With r2SCAN+D3(BJ), we obtain for 1T'-tantalum ditelluride (#12) (at 6 GPa) a unit cell dimension a of 14.10 Å, a cell length b of 3.571 Å, a lattice constant c of 9.029 Å, a crystal density of 10.12 g cm⁻³, an average nearest-neighbor distance ⟨d_NN⟩ of 2.707 Å and a shortest Ta–X distance (X in the first shell) of 2.641 Å. As measured, TaTe2 (C2/m) has a = 14.76, b = 3.63, c = 9.32 Å (X-ray diffraction at room temperature, on the paper's own axes). As measured, TaTe2 (monoclinic, C2/m) at ambient pressure has a density of 9.4 g/cm³ (298 K).
Calculations on body-centered cubic silver (at 5 GPa) with r2SCAN yield a unit cell dimension a of 3.220 Å, a crystal density of 10.73 g cm⁻³, an average nearest-neighbor distance ⟨d_NN⟩ of 2.789 Å, a shortest Ag–X distance (X in the first shell) of 2.789 Å, a longest Ag bond length in the first coordination shell of 2.789 Å and a relative volume variation of -4.286 %. As measured, Ag (Fm-3m) at ambient pressure has a density of 10.5 g/cm³ (bulk).
Calculations on Zr₄NiGa (#124) with r2SCAN yield a unit cell dimension a of 6.622 Å, a lattice constant c of 5.312 Å, a crystal density of 7.032 g cm⁻³, an average nearest-neighbor distance ⟨d_NN⟩ of 2.728 Å, a shortest Ni–X distance (X in the first shell) of 2.656 Å and a longest Ni bond length in the first coordination shell of 2.764 Å.
With r2SCAN, we obtain for TaNb₂Mo₂W₆ (#8) (biaxial ε_∥ = -1%, (100) plane) a unit cell dimension a of 16.42 Å, a cell length b of 3.156 Å, a lattice constant c of 7.092 Å, a crystal density of 15.55 g cm⁻³, an average nearest-neighbor distance ⟨d_NN⟩ of 2.728 Å and a shortest Mo–X distance (X in the first shell) of 2.718 Å.
With r2SCAN, we obtain for Co₂Cu₃NiAl₆ (#6) a unit cell dimension a of 6.497 Å, a cell length b of 2.856 Å, a lattice constant c of 8.231 Å, a crystal density of 6.051 g cm⁻³, an average nearest-neighbor distance ⟨d_NN⟩ of 2.471 Å and a conventional-cell β of 108.1 degrees.
With r2SCAN, we obtain for LaCuAuGe₂ (#119) a unit cell dimension a of 4.317 Å, a lattice constant c of 10.48 Å, a crystal density of 9.260 g cm⁻³ and an average nearest-neighbor distance ⟨d_NN⟩ of 2.681 Å.
Calculations on r-BS (R-3m) with r2SCAN+rVV10 yield a unit cell dimension a of 3.048 Å, a lattice constant c of 20.38 Å, a crystal density of 2.604 g cm⁻³, an average nearest-neighbor distance ⟨d_NN⟩ of 1.823 Å and a shortest B–X distance (X any atom) of 1.698 Å. As measured, it has a = 3.059, c = 20.371 Å (rhombohedral r-BS, hexagonal setting, powder X-ray diffraction).
Calculations on BaCaMnO4 (Fmm2) with r2SCAN yield a unit cell dimension a of 5.392 Å, a cell length b of 5.393 Å, a lattice constant c of 12.74 Å, a crystal density of 5.312 g cm⁻³ and an average nearest-neighbor distance ⟨d_NN⟩ of 2.081 Å.
With r2SCAN+rVV10, we obtain for Sb₂Se₂Te (#160) a unit cell dimension a of 4.118 Å, a lattice constant c of 29.57 Å, a crystal density of 6.070 g cm⁻³ and an average nearest-neighbor distance ⟨d_NN⟩ of 2.908 Å. As measured, Sb2Se2Te (R3m) has a = 4.112, c = 29.495 Å (diffraction).
With r2SCAN, we obtain for MoNi₇ (#187) (biaxial ε_∥ = -0.5%, (0001) plane) a unit cell dimension a of 4.976 Å, a lattice constant c of 4.080 Å, a crystal density of 9.619 g cm⁻³, an average nearest-neighbor distance ⟨d_NN⟩ of 2.468 Å, a shortest Mo–X distance (X in the first shell) of 2.488 Å and a longest Mo bond length in the first coordination shell of 2.509 Å.
Calculations on Ba₆Zn₂GaIn₃ (#71) with r2SCAN (remark: doubtful: the k-mesh, or the interpolation on it, may be too coarse) yield a unit cell dimension a of 5.908 Å, a cell length b of 8.410 Å and a lattice constant c of 17.71 Å.
Calculations on BaSrNb4O12 (P2/m) with r2SCAN yield a unit cell dimension a of 6.026 Å, a cell length b of 3.874 Å, a lattice constant c of 10.50 Å, a crystal density of 5.344 g cm⁻³, an average nearest-neighbor distance ⟨d_NN⟩ of 1.985 Å and a conventional-cell β of 90.72 degrees.